| formula | space group | system | theory | result | measured |
|---|---|---|---|---|---|
| delta′-Ti2N | I41/amd | +1.6% biaxial strain in the (001) plane | GGA-PBE | volume per atom 13.0 A^3/atom | unstrained Ti2N (I41/amd): volume = 12.58 Å³/atom (diffraction) |
| W3ZrSe4Te4 | P3m1 | - | rev-vdW-DF2 | crystal density 8.521 g/cc; nearest-neighbor distance averaged over all atoms 2.668 Å; length of lattice vector a 3.475 Å; c lattice constant 27.37 Å; avg. NN distance at the Zr site (6 neighbors) 2.785 Å | - |
| zinc-blende InP | F-43m | - | GGA-PBEsol | hole effective mass (harmonic mean over directions) 0.111 m₀ | hole mass = 0.6 m_e (298 K, density-of-states) |
| Rb₂MgZnF₆ | P4/mmm, tetragonal | - | PBE+D4 | theoretical minimum vertical band gap 6.053 eV | - |
| TiAg | P4/nmm | on the lattice of TiCu | GGA-PBE | density of states within about 0.2 eV of the Fermi energy 0.500 states/eV per atom | - |
| BaZnOSe | Pm | - | GGA-PBE | formation enthalpy -1.66 eV/atom | - |
| Hf₂Zr₂Se₅Te₃ | Pm, monoclinic | biaxial ε∥ = +2.4%, (100) plane | LDA | density of states within about 0.4 eV of the Fermi energy 0.220 states/eV per atom | - |
| CoPdSi | P-62m | no spin | GGA-PBEsol | length of lattice vector a 5.933 Å; c lattice constant 3.605 Å; crystal density 8.768 g/cc; nearest-neighbor distance averaged over all atoms 2.324 Å | - |
| HfZr3Ti2N6 | P-3m1 | +3% uniaxial strain along [11-20] | SevenNet-l3i5 (machine-learned potential) | total energy per atom referenced to zero strain 8.865 meV per atom; uniaxial stress σ (positive in tension) 8.339 GPa | - |
| NbCoPb | F-43m, cubic | biaxial ε∥ = +4.5%, (110) plane | GLLB-SC | theoretical band gap 0.56 eV | - |
| CdZn4S5 | R3m | +2% uniaxial strain along [0001] | GGA-PBEsol | average lateral strain -0.530 % | - |
| ordered Mg₀.₅Zn₀.₅O | P4/mmm, tetragonal | biaxial ε∥ = +1.5%, (001) plane | WC | volume per atom 9.7 A^3/atom | - |